Co$_{6}$Mn$_{6}$BP$_{5}$ (P2$_{1}$/m); r2SCAN; largest atomic moment 3.26 μB; magnetisation 1.21 T; size of the spin polarisation at Fermi level 50 %; lead of parallel spins over the best other order 63 meV per magnetic atom
Gd$_{2}$PbSe$_{4}$ (Fd$\bar{3}$m); r2SCAN; largest atomic moment 6.99 μB; magnetisation 0.00 T; lead of parallel spins over the best other order -1.5 meV per magnetic atom
Ir$_{2}$EuGeAs (P4/nmm); r2SCAN; largest atomic moment 6.79 μB; magnetisation 0.00 T; size of the spin polarisation at Fermi level 0.0 %; lead of parallel spins over the best other order -13 meV per magnetic atom
VNbF$_{8}$ (Cmmm); r²SCAN+U; largest atomic moment 1.43 μB; magnetisation 0.00 T; lead of parallel spins over the best other order -4 meV per magnetic atom
CoCaSi$_{2}$O$_{6}$ pyroxene; PBE; largest atomic moment 2.52 μB; magnetisation 0.00 T; lead of parallel spins over the best other order -5 meV per magnetic atom [expt.: ordered moment 3.3 μB (for Co, give or take 0.15, by neutron diffraction, on a powder)]
MnBeF$_{4}$ (Cmcm); r2SCAN; largest atomic moment 4.18 μB; magnetisation 0.00 T; lead of parallel spins over the best other order -1.2 meV per magnetic atom
Cr$_{6}$Cu$_{3}$Na$_{4}$S$_{12}$ (P1); r²SCAN+rVV10; largest atomic moment 3.44 μB; magnetisation 0.53 T; lead of parallel spins over the best other order 7 meV per magnetic atom
NiPrO$_{3}$ (Pnma); PBE (remark: 4f moments left out); largest atomic moment 0.55 μB; magnetisation 0.14 T; size of the spin polarisation at Fermi level 33 %; lead of parallel spins over the best other order 4 meV per magnetic atom